First-principles data

Experiment gives Sr2PbO4 (Pbam) an optical gap of 1.75 eV (roughly, at room temperature, by diffuse reflectance, on a powder). With evGW0@r2SCAN, we obtain for Sr2PbO4 (Pbam) a computed E_g of 2.8 eV. With EAM (force field), we obtain for Cu3AgNi (R3m) a bulk modulus of 118 GPa.